With PBEsol, we obtain for CuCoTi (I4mm) (P = 2.5 GPa) a net moment of 0.10 μB/atom.
With HSE06, we obtain for RuNaO3 (P2_1/m) a net moment of 0.20 μB/atom.
With PET-OMAD-S (machine-learned potential), we obtain for Sn4GeTe5 (I4/mmm) (-1.5% uniaxial strain along [001]) a volume of 29.5 Å³/atom.
Calculations on SnMnInTlI6 (R3) with r²SCAN yield a hole mass (harmonic mean over directions) of 0.526 m_e and a largest spin moment on one atom of 4.462 μB.
Calculations on Cu2V3Ta (P-1) with PET-OMAD-S (machine-learned potential) yield an energy of formation of 0.07 eV/atom.
With PBEsol, we obtain for a free-standing 2D crystal of WNbTe4 an energy of formation of -0.24 eV/atom.
With r²SCAN, we obtain for ordered Zr0.75Ti0.25CoGe (Pm) (under uniaxial strain of +0.8% in the [100] direction) a volume of 15.0 Å³/atom.
Calculations on BiLuY (P4/nmm) with r²SCAN yield a volume of 28.6 Å³/atom.
With r²SCAN+rVV10, we obtain for FeWV2 (Fm-3m) a density of states within about 0.2 eV of the Fermi level of 0.400 states/eV per atom.
With PBEsol, we obtain for ordered Hf0.75Ti0.25O2 (Cmmm) (fixed Hf3ZrO8 cell) a computed band gap of 1.59 eV.
With LDA, we obtain for FeRh2Al (P4/mmm) (spins 120° spiral) a density of states within about 0.4 eV of the Fermi level of 0.913 states/eV per atom, a largest spin moment on one atom of 3.128 μB and an energy relative to the parallel start of 99.02 meV per Fe atom.
With r²SCAN+D3(BJ), we obtain for C7H7Cl2CuN7 (P-1) (P = 1.5 GPa) a lowest optical phonon at the zone centre (negative if imaginary) of 34.53 cm⁻¹.
Calculations on Ti2TaSe4Te2 (P3m1) ((0001) in-plane biaxial strain of -2%) with rMS-RPBEl (remark: doubtful: the average over energy may be far from the value at the Fermi level itself, and can even change the other way) yield a density of states within about 0.2 eV of the Fermi level of 0.738 states/eV per atom.
Calculations on PtTiSi (P-62m) with r²SCAN yield a bulk modulus of 203 GPa.
With PET-MAD-S 1.6 (machine-learned potential), we obtain for GaHf4GeSi2 (P-6m2) a volume of 19.7 Å³/atom.
With PBEsol, we obtain for monoclinic NbTe2 (C2/m) a volume of 25.1 Å³/atom. As measured, it has a volume of 26.20 Å³/atom (diffraction).
Calculations on Pb3SnCd2Te6 (P3m1) with r²SCAN yield a volume of 32.1 Å³/atom.
With r²SCAN, we obtain for Fe6Mn (C2/m) (remark: not the ground state; doubtful: it relaxed to a cell whose proportions differ from the given one's by over 8%) a volume of 12.4 Å³/atom.
Calculations on B8 BaO with r²SCAN yield a computed smallest direct gap of 2.922 eV. In experiments on BaO (NaCl type, Fm-3m), the smallest direct gap is 3.98 eV (single crystal, 2 K, direct gap at X point).
With PET-OMat-S (machine-learned potential), we obtain for Pd2PtCa (P4/mmm) a volume of 17.5 Å³/atom.
With LDA, we obtain for CrMo2N (P6_3/mmc) a computed band gap of 0.00 eV.
With HSE06, we obtain for ordered In0.2Al0.8P0.8Sb0.2 (R3m) ((0001) in-plane biaxial strain of +2%) a strain normal to the (0001) plane of -0.991 %.
With HSEsol, we obtain for GeSiCSn (I2_12_12_1) a computed band gap of 0.93 eV.
With HSE06, we obtain for ordered SnCdS1.5Te0.5 (P4mm) (fixed Pb2Cd2S3Te cell) a computed band gap of 0.00 eV.